beta-Ga2Se3 (Cc) was studied in revTPSS, where its volume per atom equals 25 Å³ per atom. As measured, it has a volume of 24.56 Å³/atom (diffraction).